First-principles data

M-TaYO4 / DD-r2SCANH with spin-orbit coupling / calculated band gap Eg 6.7 eV; vs measured: band gap = 5.0 eV (transmittance)
palmierite-type V2Ba3O8, (01-15) slab / r2SCAN+rVV10 / surface energy γ 0.8 J m-2
CuSbS (Pnma, #62) / hybrid DFT (HSE06) / calculated lowest direct bandgap 0.65 eV / calculated band gap with SOC 0.53 eV
ordered MgSe0.5S0.5 (P-4m2, #115), (112) slab / the study of adsorption in HSE06 (starting from r2SCAN+rVV10's structures) / ΔE_H* (HSE06) 1.97 eV
Pd3CuGa (Cmmm) / DFT (r2SCAN) / calculated band gap Eg 0.0 eV
GaBe2CuTe4 (I-42m, #121) / DFT (r2SCAN) / bulk elastic modulus 57 GPa
Mg3Cs4Cl10 (I4/mmm, #139) / r2SCAN+rVV10 / volume 28 Å3/atom
ordered CdTe0.25S0.75 (R3m, #160) / hybrid DFT (HSE06) / calculated band gap Eg 0.7 eV
Pb18PdTiO22 (I4), (101) surface / r2SCAN+rVV10 / surface energy γ 0.6 J m-2
Ru3MoY2 (R-3m, #166) / r2SCAN+rVV10 / bulk elastic modulus 170 GPa
InMg6LiO8 (Fm-3m, #225) / DFT (r2SCAN) / enthalpy of formation -2.7 eV/atom
Sc4Rh3Cu (P4/mmm) / DFT (r2SCAN) / elongation ratio of the Wulff shape 1 / particle flatness (Wulff model) 1.07 / average surface energy γ_avg of the Wulff particle 1.67 J m-2 / formation energy of a 5 nm nanoparticle -0.647 eV/atom / Wulff shape sphericity Ψ 0.94
Al4Zr3C6 (R-3m, #166) / DFT (r2SCAN) / shear modulus G 143 GPa / Young's modulus E 346 GPa
In4PdCe (Cmcm, #63) / r2SCAN+rVV10 / enthalpy of formation -0.6 eV/atom
zinc blende HgTe / DFT (PBEsol) / shear modulus G 14 GPa / Young's modulus E 38 GPa; vs measured: shear modulus = 14.6 GPa (290 K, Hill average from single-crystal stiffnesses), Young's modulus = 39.4 GPa (290 K, Hill average from single-crystal stiffnesses)
SnAg7 (P-6m2, #187) / r2SCAN+rVV10 / enthalpy of formation 0.0 eV/atom
HgLu2O4 (C2/m, #12) / r2SCAN, without spin-orbit coupling, over all directions / electron effective mass 1.16 m0
MnCa48Ge7O64 (Fm-3m, #225) / DFT (r2SCAN) / enthalpy of formation -3.0 eV/atom
Ag2CdSiS4 (I-42m) / an optimally tuned hybrid (PBE-based, with a spin-orbit correction) / offset of the lowest direct gap above the band gap, calculated with the optimally tuned hybrid 0.14 eV
ordered CdTe0.5Se0.25S0.25 (I-42m, #121), point defect H_i / the study of a defect in HSE06 (with r2SCAN+rVV10's lattice and size correction) / HSE06 formation energy of H_i⁺ at the VBM (H2 gas reference) 0.34 eV
CaNi3RhC (P6/mmm) / r2SCAN+rVV10 / shear modulus G 64 GPa / Young's modulus E 171 GPa
OsSrRa2O6 (Fm-3m, #225) / DFT (r2SCAN) / maximum local moment m_max 0.87 Bohr magnetons / magnetization 0.00 T / absolute spin polarisation at the Fermi level 0.00 % / E(lowest non-FM order) − E(FM) -7 meV per magnetic atom
NiB2O4 (C2/c, #15) / r2SCAN+U / bulk elastic modulus 211 GPa
In2TlPd2 (P-3m1, #164), (0001) slab / DFT (r2SCAN) (remark: on (0001), with the saddle 0.26 eV below the gas) / activation barrier Ea for dissociative adsorption of H2S(g) calculated with the r2SCAN functional 0.00 eV